| crystal | space group | system | functional | result | lab value |
|---|---|---|---|---|---|
| Ga$_{3}$Ta | #139 | keeping the TaAl$_{3}$ lattice | PET-OMat-S (machine-learned potential) | bulk modulus 126 GPa | - |
| AlInP$_{2}$ | #115 | uniaxial strain ε = -0.8% along [110] | PET-OMat-S (machine-learned potential) | energy relative to the unstrained cell 0.285 meV/atom; uniaxial stress, positive in tension -0.511 GPa | - |
| zinc-blende aluminum phosphide | #216 | uniaxial strain ε = +2% along [111] | PBEsol | bulk modulus 82 GPa | unstrained AlP (F-43m): bulk modulus = 95 GPa |
| Al$_{3}$GaN$_{4}$ | #121 | ε$_{biax}$ = -1.5% in the (100) plane | HSE06@PBE | calculated band gap 4.58 eV | Al0.75Ga0.25N (alloy, wurtzite, P63mc): band gap = 5.25 eV (film, 300 K, deep-UV photoluminescence) |